DFT-PBE gives AlPt3Sc3Si2 (No. 189) a volume of 17 Å³/atom.
r2SCAN+U predicts that FeZnI2F2 (No. 98) has a volume of 22 Å³/atom.
DFT-r2SCAN predicts that CuBaAs (No. 187) has a volume of 25 Å³/atom.
DFT-r2SCAN gives MoAl5N4 (No. 156) a volume of 12 Å³/atom.
DFT-r2SCAN predicts that Cu2GeO4 (No. 121) has a volume of 12 Å³/atom.
r2SCAN+rVV10 gives ordered Rb0.2Li0.8Br (No. 82) a volume of 28 Å³/atom.
DFT-r2SCAN predicts that Fe2KRb2S4 (No. 63) has a volume of 27 Å³/atom.
r2SCAN+U+rVV10 predicts that LiMnRuBr6 (P312) has a volume of 26 Å³/atom.
DFT-HSE06 predicts that CuNaS (No. 67) has a volume of 19 Å³/atom.
DFT-r2SCAN gives AlRh5Mn2B2 (No. 127) a volume of 12 Å³/atom.
DFT-r2SCAN predicts that Mg4Sb2O9 (P-3c1) has a volume of 11 Å³/atom.
r2SCAN+rVV10 predicts that LuLaCs2O4 (No. 12) has a volume of 19 Å³/atom.
r2SCAN+rVV10 gives CsCrICl2 (Fmmm) a volume of 31 Å³/atom.
DFT-r2SCAN gives CoCaC (No. 131) a volume of 16 Å³/atom.
r2SCAN+rVV10 predicts that Hg3As2O6 (No. 162) has a volume of 19 Å³/atom.
r2SCAN+U gives Ba2HfMoO6 (P4/mmm) a volume of 14 Å³/atom.
DFT-r2SCAN gives MnZrSi (No. 189) a volume of 16 Å³/atom.
r2SCAN+rVV10 predicts that ZnNa2SiS4 (No. 82) has a volume of 22 Å³/atom.
r2SCAN+U predicts that RuVO2F6 (Pc) has a volume of 14 Å³/atom.
DFT-r2SCAN gives ScMoFeB2 (Cmmm) a volume of 11 Å³/atom.
DFT-r2SCAN predicts that antifluorite Na2S (No. 225) has a volume of 23 Å³/atom. Experimentally, it has a volume of 23.39 Å³/atom (diffraction).
DFT-r2SCAN predicts that Pb2Mg2LaNa (No. 129) has a volume of 29 Å³/atom.
DFT-r2SCAN gives C14 Os2Y (No. 194) a volume of 18 Å³/atom.
HSEsol predicts that PbCsBr3 (No. 59) has a volume of 37 Å³/atom. When PbCsBr3 (Pnma) is measured, the volume is 39.83 Å³/atom (diffraction).